CsLiMgTe₂ (C2/m, monoclinic)
functional: HSE
remark: without LO-TO splitting
highest zone-center phonon: 327 cm⁻¹

NaMoTl₂F₆ (Fm-3m, cubic), (111) biaxial strain, ε = -1%
functional: r²SCAN
remark: without LO-TO splitting
highest zone-center phonon: 535 cm⁻¹

Y2ZrP3 (I4/mmm), +1% biaxial strain in the (001) plane
functional: HSE
remark: without LO-TO splitting
highest zone-center phonon: 344 cm⁻¹

TiSe₂ (Fd-3m, cubic), cell parameters taken from TiS₂
functional: r²SCAN
remark: without LO-TO splitting
highest zone-center phonon: 348 cm⁻¹

SrSnS₂ (R-3m, rhombohedral)
functional: HSE
remark: without LO-TO splitting
highest zone-center phonon: 244 cm⁻¹

Ba₁₀CaLa (I4/mmm, tetragonal), biaxially strained by +2% in the (100) plane, cell otherwise fixed
functional: MACE-MPA-0 (machine-learned potential)
remark: without LO-TO splitting
highest zone-center phonon: 106 cm⁻¹

LiMgPtAs (F-43m, cubic)
functional: PET-MAD-S 1.6 (machine-learned potential)
remark: without LO-TO splitting
highest zone-center phonon: 340 cm⁻¹

AgGa₃As₂Se₂ (P-4m2, tetragonal), (110) biaxial strain, ε = +2.4%
functional: HSE
remark: without LO-TO splitting
highest zone-center phonon: 277 cm⁻¹

Ti₂Ir₃Al (P4/mmm, tetragonal)
functional: r²SCAN
remark: without LO-TO splitting
highest zone-center phonon: 371 cm⁻¹

RbCuTe (P-6m2, hexagonal)
functional: GGA-PBEsol
remark: without LO-TO splitting
highest zone-center phonon: 181 cm⁻¹

Y₂ZnAl₃ (P6₃/mmc, hexagonal)
functional: HSE
remark: without LO-TO splitting
highest zone-center phonon: 361 cm⁻¹

B3 BeSe, at a pressure of 5 GPa
functional: GGA-PBEsol
remark: without LO-TO splitting
highest zone-center phonon: 551 cm⁻¹
lab value: BeSe (F-43m): highest zone-centre phonon 501 cm⁻¹ (film, Raman scattering)

PbBrI (R-3m, rhombohedral), at a pressure of 3 GPa
functional: SevenNet-0+D3(BJ) (machine-learned potential)
remark: without LO-TO splitting
highest zone-center phonon: 138 cm⁻¹

Sc₂Se₂Te (Immm, orthorhombic)
functional: PET-OMat-S (machine-learned potential)
remark: without LO-TO splitting
highest zone-center phonon: 244 cm⁻¹

B2 RhAl, (110) biaxial strain, ε = -2%
functional: HSE
remark: without LO-TO splitting
highest zone-center phonon: 327 cm⁻¹

Ta₃V₂ (I4/mmm, tetragonal)
functional: HSEsol
remark: without LO-TO splitting
highest zone-center phonon: 235 cm⁻¹

Ga₂Al₂N₃P (Cmm2, orthorhombic), (001) biaxial strain, ε = +0.5%
functional: r²SCAN
remark: without LO-TO splitting
highest zone-center phonon: 609 cm⁻¹

SnNbS3Se (P3m1)
functional: rVV10
remark: without LO-TO splitting
highest zone-center phonon: 338 cm⁻¹

RbTaF6 (Fm-3m)
functional: PET-MAD-S 1.6 (machine-learned potential)
remark: without LO-TO splitting
highest zone-center phonon: 681 cm⁻¹

Sc₂Ni₂Si (Immm, orthorhombic), biaxially strained by -2.25% in the (001) plane, cell otherwise fixed
functional: GGA-PBEsol
remark: without LO-TO splitting
highest zone-center phonon: 438 cm⁻¹

CoAlSi (F-43m, cubic)
functional: GGA-PBEsol
remark: without LO-TO splitting
highest zone-center phonon: 334 cm⁻¹

CuAu-I-type MnPd
functional: PET-OMat-S (machine-learned potential)
remark: not the ground state; without LO-TO splitting
highest zone-center phonon: 203 cm⁻¹

VWNbRu (F-43m, cubic)
functional: r²SCAN
remark: without LO-TO splitting
highest zone-center phonon: 247 cm⁻¹

scheelite-type SrWO₄
functional: GGA-PBEsol
remark: without LO-TO splitting
highest zone-center phonon: 915 cm⁻¹
lab value: highest zone-centre phonon 921 cm⁻¹ (room-temperature Raman scattering)